Computed values

Compound, Symmetry, Case, observed, Functional, Remark, Result
CaAg2SiSe4, I222, -, -, HISS, -, cell volume per atom 24.6 Å³ per atom
Zn6HfO8, "Fm-3m, No. 225", -, -, DFT-HSE06, -, minimum optical phonon frequency ω_min at the Γ point (imaginary modes negative) 42.74 cm⁻¹
CsAgBr2, "R-3m, No. 166", -, -, DFT (LDA), -, me* 0.28 mₑ
Ba2SrPbSe4, "P2/m, No. 10", +1.5% biaxial strain in the (001) plane, -, GW (G0W0@HSE06), -, calculated VBM–CBM gap 3.24 eV
CdSb2, "P4_32_12, No. 96", -, -, DFT-r2SCAN, doubtful, orientationally averaged refractive index in the long-wavelength limit 3.498
Na4Au2PAs, Amm2, -, -, HISS, -, B0 34 GPa
W2Ta, "Cmmm, No. 65", -, -, OFR2, doubtful: it includes the strain energy of another functional's geometry, E_form -0.10 eV/atom
CaRhMnSi2, "I-4m2, No. 119", -, -, PBEsol+DMFT, -, calculated VBM–CBM gap 0.00 eV
Ti3Cu4, I4/mmm, -, -, EAM (force field), doubtful: it relaxed to a cell whose proportions differ from the given one's by over 8%, minimum optical phonon frequency ω_min at the Γ point (imaginary modes negative) 98.49 cm⁻¹
VMoNbS6, Cm, -, -, DFT (LDA), -, calculated VBM–CBM gap 0.00 eV
CdZn5O6, "Pmm2, No. 25", -, -, DFT-HSE06, -, calculated VBM–CBM gap 2.00 eV
orthorhombic CuGeO3, "Pmma, No. 51", -, -, HLE17, not the ground state, max. atomic spin moment ms 0.606 Bohr magnetons
Ga4PAsSb2, "Pmm2, No. 25", -, -, revTPSS, doubtful: it includes the strain energy of another functional's geometry, E_form -0.17 eV/atom
HfNbAg, P4/nmm, -, -, DFT-PBEsol, -, B0 146 GPa
NaMgTeI, "P3m1, No. 156", -, -, DFT-PBEsol, -, orientationally averaged refractive index in the long-wavelength limit 2.145; birefringence Δn (ne − no) -0.082
Fe2RuIn3, "P4/mmm, No. 123", -, -, DFT-HSE06, -, calculated VBM–CBM gap 0.00 eV
CaAl2Si2-type BaMg2As2, "P-3m1, No. 164", -, -, SevenNet-0 (machine-learned potential), -, cell volume per atom 27.7 Å³ per atom
TiMoN, "P31m, No. 157", -, -, vdW-DF-C09, doubtful: it includes the strain energy of another functional's geometry, E_form -1.27 eV/atom
MgW4AlC2, "P-6m2, No. 187", -, -, DFT-PBEsol, -, density of states N(E) averaged over approximately EF ± 0.2 eV 0.554 states/eV per atom; G_VRH 115.3 GPa; Hill Young's modulus EH 288.5 GPa; single-crystal elastic constant C11 334.2 GPa; single-crystal elastic constant C12 89.94 GPa; single-crystal elastic constant C13 142.2 GPa
HfCo2Cu, "P4/mmm, No. 123", -, -, BEEF-vdW, -, E_form -0.19 eV/atom
SrMg2In, "F-43m, No. 216", -, -, DFT (LDA), -, longitudinal wave velocity of the polycrystalline aggregate 4.050 km s⁻¹; polycrystalline transverse sound velocity 2.319 km s⁻¹; ΘD (elastic) 261.2 K
VCrPt4, "Pmmm, No. 47", +3% uniaxial strain along [010], -, DFT-HSE06, -, calculated VBM–CBM gap 0.00 eV
Se, "C222_1, No. 20", -, Se (P21/c): volume = 30.28 Å³/atom (diffraction), r2SCAN+D3(BJ), -, cell volume per atom 29.5 Å³ per atom
Mg2GeO4, Imma, at 12 GPa, "Mg2GeO4 (spinel, Fd-3m): optical gap = 5.1 eV (film, spectroscopic ellipsometry)", HLE16, -, calculated VBM–CBM gap 4.16 eV